Compound	Symmetry	System	Method	Result	experiment
rhombohedral HfGe4SiN8	R3m, no. 160	-	PBEsol	C13 127.8 GPa; C33 435.6 GPa; C44 105.2 GPa; polycrystalline Poisson's ratio ν (Hill average) 0.281; polycrystalline longitudinal sound velocity 7.479 km/s; transverse elastic wave velocity in the polycrystal 4.125 km/s	-
Al4PAs3	I-42m	-	PBE	C13 51.97 GPa; C33 108.9 GPa; C44 53.42 GPa; polycrystalline Poisson's ratio ν (Hill average) 0.255; theoretical Vickers hardness (Hv, empirical model) 6.271 GPa; polycrystalline longitudinal sound velocity 6.182 km/s	-
Li2BiNbO6	R-3	-	PBE	C13 83.73 GPa; C33 191.4 GPa; C44 86.53 GPa; polycrystalline Poisson's ratio ν (Hill average) 0.240; polycrystalline longitudinal sound velocity 6.077 km/s; transverse elastic wave velocity in the polycrystal 3.554 km/s	-
rhombohedral GaBN2	R3m, no. 160	-	PBEsol	C13 113.1 GPa; C33 660.7 GPa; C44 132.2 GPa; polycrystalline Poisson's ratio ν (Hill average) 0.269; theoretical Vickers hardness (Hv, empirical model) 20.29 GPa; polycrystalline longitudinal sound velocity 8.983 km/s	-
Al2NP	P-4m2	-	r2SCAN	C13 103.5 GPa; C33 158.3 GPa; C44 86.20 GPa; polycrystalline Poisson's ratio ν (Hill average) 0.270; theoretical Vickers hardness (Hv, empirical model) 10.89 GPa; polycrystalline longitudinal sound velocity 9.041 km/s	-
Cd2BeSe3	P3m1	-	LDA	C13 49.91 GPa; C33 131.2 GPa; C44 15.21 GPa; polycrystalline Poisson's ratio ν (Hill average) 0.369; polycrystalline longitudinal sound velocity 3.970 km/s; transverse elastic wave velocity in the polycrystal 1.808 km/s	-
rhombohedral Ga2CS	R3m, no. 160	-	PBE	C13 27.33 GPa; C33 101.2 GPa; C44 32.53 GPa; polycrystalline Poisson's ratio ν (Hill average) 0.229; polycrystalline longitudinal sound velocity 5.542 km/s; transverse elastic wave velocity in the polycrystal 3.286 km/s	-
Mg2CdHg2Te5	I-4m2	-	LDA	C13 37.27 GPa; C33 51.63 GPa; C44 19.16 GPa; polycrystalline Poisson's ratio ν (Hill average) 0.355; polycrystalline longitudinal sound velocity 3.192 km/s; transverse elastic wave velocity in the polycrystal 1.511 km/s	-
tetragonal IrCoAl2	P4/mmm, no. 123	-	LDA	C13 161.5 GPa; C33 372.4 GPa; C44 144.5 GPa; polycrystalline Poisson's ratio ν (Hill average) 0.267; polycrystalline longitudinal sound velocity 6.211 km/s; transverse elastic wave velocity in the polycrystal 3.501 km/s	-
D022 Pd3In	-	initial symmetry I4/mmm, configuration 2	PBEsol	C13 161.4 GPa; C33 203.5 GPa; C44 87.74 GPa; relative energy E_rel vs. the I4/mmm (form 1) polymorph 7.910 meV/atom; polycrystalline Poisson's ratio ν (Hill average) 0.362; polycrystalline longitudinal sound velocity 4.591 km/s	-
CdI2-type PtSe2	-	in the PtS2 lattice	rev-vdW-DF2	C13 94.77 GPa; C33 121.8 GPa; C44 75.02 GPa; polycrystalline Poisson's ratio ν (Hill average) 0.319	PtSe2 (layered, P-3m1): C33 31.8 GPa (film, low-frequency Raman and coherent phonon spectroscopy)
TlRbH2	P4/mmm	-	PBE	C13 0.25 GPa; C33 58.43 GPa; C44 1.02 GPa; polycrystalline Poisson's ratio ν (Hill average) 0.333; polycrystalline longitudinal sound velocity 2.214 km/s; transverse elastic wave velocity in the polycrystal 1.107 km/s	-
Al3As2Sb	P3m1	-	PBE	C13 29.98 GPa; C33 122.0 GPa; C44 30.89 GPa; polycrystalline Poisson's ratio ν (Hill average) 0.254; theoretical Vickers hardness (Hv, empirical model) 5.295 GPa; polycrystalline longitudinal sound velocity 5.290 km/s	-
trigonal MgCdZnS3	P3m1, no. 156	-	PBE	C13 37.72 GPa; C33 103.3 GPa; C44 18.08 GPa; polycrystalline Poisson's ratio ν (Hill average) 0.336; polycrystalline longitudinal sound velocity 4.918 km/s; transverse elastic wave velocity in the polycrystal 2.442 km/s	-
tetragonal Ta2SiC	P4/mmm, no. 123	-	PBE	C13 79.90 GPa; C33 468.0 GPa; C44 77.83 GPa; polycrystalline Poisson's ratio ν (Hill average) 0.268; polycrystalline longitudinal sound velocity 5.577 km/s; transverse elastic wave velocity in the polycrystal 3.140 km/s	-
SnSi2C3	P3m1	-	PBEsol	C13 65.89 GPa; C33 448.2 GPa; C44 113.0 GPa	-